Formula & Symmetry & Case & Method & Result & measured \\
\hline
PtPd9Au2 & P4/mmm & Cu substituting for Pd (site 2 of 4), 1 in 18 & r²SCAN & lattice constant a 3.941 Å; lattice constant c 11.76 Å; mean distance from the doped site to its 12 nearest neighbours 2.768 Å; change in volume per atom -0.792 % & - \\
orthorhombic perovskite LaYO3 & - & - & r²SCAN & lattice constant a 6.087 Å; lattice constant b 8.523 Å; lattice constant c 5.881 Å; density 6.004 g/cm³; mean distance to the nearest neighbour 2.276 Å; mean distance from Y to its 6 nearest neighbours 2.264 Å & a = 6.086, b = 8.511, c = 5.89 Å (powder, diffraction, on the paper's own axes) \\
LiBiF4 & I41/a & substitutional O on the F site, 1 out of 16 & HSE06 & lattice constant a 5.272 Å; lattice constant c 11.27 Å; mean distance from the doped site to its nearest neighbour 2.050 Å; change in volume per atom -0.468 % & - \\
RuSn2 & I4/mcm & substitutional Zn on the Sn site, 1 out of 16 & r²SCAN & lattice constant a 6.354 Å; lattice constant c 5.783 Å; mean distance from the doped site to its 15 nearest neighbours 3.224 Å; change in volume per atom -0.616 % & - \\
Ce2O2S & P-3m1 & - & GGA-PBEsol & lattice constant a 3.902 Å; lattice constant c 6.691 Å; density 6.480 g/cm³; mean distance to the nearest neighbour 2.454 Å; shortest distance between two atoms 2.336 Å & a = 4, c = 6.82 Å (hexagonal), density 5990 kg/m³ \\
ZnMoO4 & P2/c & W substituting for Zn, 1 in 4 & r²SCAN & lattice constant a 4.670 Å; lattice constant b 5.647 Å; lattice constant c 4.971 Å; mean distance from the doped site to its 6 nearest neighbours 1.921 Å; change in volume per atom 0.142 % & - \\
chalcopyrite MgSiAs2 & I-42d & substitutional Se on the Si site, 1 out of 8 & r²SCAN & lattice constant a 5.930 Å; lattice constant c 10.87 Å; mean distance from the doped site to its 4 nearest neighbours 2.626 Å; change in volume per atom 2.176 % & - \\
Mo2GaC MAX phase & P63/mmc & As substituting for Ga, 1 in 8 & r²SCAN & lattice constant a 3.089 Å; lattice constant c 12.84 Å; mean distance from the doped site to its 12 nearest neighbours 2.873 Å; change in volume per atom -0.030 % & - \\